DFT results

v2-sregTM predicts that MgZrAu2 (P6_3/mmc) has a near-Fermi-level density of states (DOS, window half-width ≈ 0.2 eV) of 0.482 states/eV per atom.
HSE06 hybrid DFT predicts that Au3Cu2 (Immm) has a minimum optical phonon frequency ω_min at the Γ point (imaginary modes negative) of 63.50 cm^-1.
r2SCAN meta-GGA gives MgZn2O3 (P3m1) (under an applied pressure of 5 GPa) a length of lattice vector a of 3.194 Å, a cell parameter along the c axis of 7.784 Å, a mass per unit volume of 4.904 g/cc, a mean NN distance of 1.948 Å, a d_min(O–first shell) of 1.941 Å and a longest O–neighbour distance in the first coordination sphere of 1.960 Å.
PET-OMat-S (machine-learned potential) predicts that BeCu2GeTe4 (I-4) has an elastic modulus C44 of 34.15 GPa, a Hill-averaged Poisson ratio of 0.288, a longitudinal sound velocity vl (polycrystalline) of 3.857 km/s, a polycrystalline transverse sound velocity of 2.104 km/s and a Debye temperature derived from elastic moduli of 235.4 K.
RPA@r2SCAN predicts that Sc2AsSe (P4/mmm) has a formation energy per atom of -1.7 eV per atom.
DFT-LDA gives CuInSn (F-43m) an elastic modulus C44 of 23.88 GPa, a Hill-averaged Poisson ratio of 0.353, a longitudinal sound velocity vl (polycrystalline) of 3.821 km/s, a polycrystalline transverse sound velocity of 1.823 km/s and a Debye temperature derived from elastic moduli of 224.2 K.
r2SCAN meta-GGA gives FrCsAgGaCl6 (F-43m) an ε(0) of 10.
PBEsol+D3 predicts that NaLi2BiBr6 (R-3) (+2.25% biaxial strain in the (0001) plane) has a ΔE vs. the undeformed cell of 3.641 meV/atom and an average of the two in-plane principal stresses (tension taken as positive) of 0.931 GPa.
HSE06 hybrid DFT gives Ba5P4 (Cmce) a calculated VBM–CBM gap of 1.6 eV.
PET-OMat-S (machine-learned potential) predicts that L12 NbRu3 (Pm-3m) (-2.4% biaxial strain in the (111) plane, other dimensions held) has a minimum optical phonon frequency ω_min at the Γ point (imaginary modes negative) of 128.1 cm^-1.
In the lab, PbBr2 (Pnma) at ambient pressure shows a volume of 30.34 Å³/atom (diffraction). DFT (PBEsol) predicts that cotunnite-type PbBr2 (Pnma) (at 6 GPa) has an atomic volume of 26 A^3/atom.
PET-MAD-S 1.6+D3(BJ) (machine-learned potential) gives ScIn2AlN4 (R3m) (remark: without LO-TO splitting) an ω_max(Γ) of 685 cm^-1.